First-principles data

MACE-MPA-0 (machine-learned potential) predicts that Co7Ge (cobalt germanide) (#225) has an atomic volume of 11.1 A^3/atom. PET-OMAD-S (machine-learned potential) gives ordered Na0.5Li0.5BeSb (#164) ([11-20] axis strained uniaxially by +2.4%) (remark: without LO-TO splitting) a highest optical phonon frequency at Γ of 460 cm^-1. DFT-PBEsol predicts that ordered Mg0.4Cd0.4Hg0.2Te (#160) (at 3 GPa) has an atomic volume of 31.7 A^3/atom. HSE12s predicts that Ba3Ca2Bi2O2 (barium calcium bismuth oxide) (#115) (in the unit cell of Sr3Ca2Bi2O2) has a theoretical E_g (direct) of 0.755 eV. EAM (force field) gives L12 TiPt3 (Pm-3m) (+2% uniaxial strain along [111], other dimensions held) (remark: without LO-TO splitting) a highest optical phonon frequency at Γ of 234 cm^-1. rVV10 gives dehydroxylated pyrophyllite (Al2Si4O11) (#2) ([010] axis strained uniaxially by +0.75%) a theoretical energy gap of 3.90 eV. DFT-PBEsol predicts that WGeSi (Cmmm) has a longitudinal sound velocity v_l (polycrystalline) of 6.316 km s⁻¹, a transverse sound velocity v_t of the polycrystalline aggregate of 3.959 km s⁻¹ and a Debye temperature Θ_D from the average sound velocity of 537.0 K. DFT-r2SCAN predicts that Zn4InGaO7 (zinc indium gallium oxide) (#194) (+2.4% (0001) biaxial strain) has a lattice constant a of 3.358 Å, a lattice parameter c of 32.15 Å, a D_calc of 5.904 g/cm³, a mean nearest-neighbour (NN) spacing of 1.972 Å, a minimum first-shell distance around Zn of 1.954 Å and a longest Zn bond length in the first coordination shell of 2.020 Å. In experiments on unstrained Zn4InGaO7 (P63/mmc), a = 3.285, c = 32.906 Å (single crystal, single-crystal XRD). WC gives the Au-Pd-Sn compound AuPd2Sn (#156) a theoretical energy gap of 0.00 eV. vdW-DF predicts that CdMg2SeTe2 (#21) has a min. optical phonon freq. at Γ (imag. as negative) of 37.83 cm^-1. DFT (LDA) gives ordered MoIn0.5Ga0.5O3 (#6) (remark: doubtful: it includes the strain energy of another functional's geometry) an E_f of -1.63 eV atom⁻¹. r2SCAN+D3(BJ) gives Cs3TaO2S2 (#44) (at 2 GPa) a min. optical phonon freq. at Γ (imag. as negative) of -72.13 cm^-1, a mean high-frequency relative permittivity of 3.214 and a direction-averaged n(0) of 1.793. sX-LDA predicts that ordered Ba0.5Sr0.25Ca0.25S (#10) ([100] axis strained uniaxially by +2.25%) has an atomic volume of 28.0 A^3/atom. DFT-HSE06 predicts that the Zr-Au-Ga compound ZrAuGa (#216) (remark: doubtful: it includes the strain energy of another functional's geometry) has an E_f of -0.63 eV atom⁻¹. r2SCAN+SOC predicts that RhAl7 (P4/mmm) has a mean density of states in a window of roughly ±0.2 eV centred on E_F of 0.323 states/eV per atom. DFT-PBEsol predicts that Mo (#66) has an atomic volume of 15.7 A^3/atom. In experiments on Mo (Im-3m), the volume is 15.59 Å³/atom (diffraction). DFT-HSE06 gives ordered AgTe0.25S1.75 (#1) (+1.2% (001) biaxial strain) a theoretical E_g (direct) of 2.317 eV. DFT-r2SCAN gives MgZn2SSeTe (#1) a mean high-frequency relative permittivity of 5.784 and a direction-averaged n(0) of 2.405. DFT-PBEsol predicts that Mg6ZrS8 (magnesium zirconium sulfide) (#225) has an electron effective mass m* of 0.79 m₀. AM05 predicts that the Zr-Ru-Cu compound ZrRuCu2 (#123) has a mean density of states in a window of roughly ±0.2 eV centred on E_F of 0.221 states/eV per atom and a mean magnitude of the group velocity on the Fermi surface of 4.167 10⁵ m/s. DFT-HSE06 gives the W-Ag-Ni compound WAg2Ni (#123) a theoretical energy gap of 0.00 eV. DFT-r2SCAN predicts that KNa2TlBr3Cl (#6) has an E_f of -1.76 eV atom⁻¹. DFT-r2SCAN predicts that Sr3In4O9 (strontium indium oxide) (#146) has a theoretical energy gap of 2.34 eV. rVV10 predicts that TiMnTe4 (titanium manganese telluride) (#164) (strained +2.25% in shear between [11-20] and [0001]) has a mean density of states in a window of roughly ±0.2 eV centred on E_F of 0.629 states/eV per atom, a spin polarization near the Fermi level of -13.44 %, a largest on-site spin moment of 3.007 Bohr magnetons, an elastic strain energy of 0.604 meV/atom and a shear stress τ of 0.310 GPa. DFT-PBEsol gives ordered Hg0.5Zn0.5Se (#160) (remark: without LO-TO splitting) a highest optical phonon frequency at Γ of 208 cm^-1. DFT-r2SCAN predicts that CaZn2N2 (calcium zinc nitride) (#164) has an atomic volume of 12.3 A^3/atom. ωB97X predicts that K4IBrCl2F4 (Amm2) (-4.5% biaxial strain in the (001) plane, other dimensions held) has a theoretical energy gap of 8.12 eV. PET-OMAD-S (machine-learned potential) predicts that ZrSiP2 (#6) has an atomic volume of 16.4 A^3/atom. PBEsol+U gives the Ca-Ag-Zn compound CaAg2Zn2 (#139) a mean density of states in a window of roughly ±0.2 eV centred on E_F of 0.440 states/eV per atom. DFT (LDA) predicts that the Mg-Ir-Cu compound Mg2IrCu3 (#166) has a mean density of states in a window of roughly ±0.4 eV centred on E_F of 0.417 states/eV per atom. DFT (LDA) predicts that RbTlO (rubidium thallium oxide) (#160) has an electron effective mass m* of 0.24 m₀. DD-RSH-CAM predicts that Cu2ZnSiS4 (#7) ([100] axis strained uniaxially by +2%) has a theoretical E_g (direct) of 3.586 eV. When unstrained Cu2ZnSiS4 (wurtz-stannite, Pmn21) is measured, the smallest direct gap is 3.32 eV (300 K).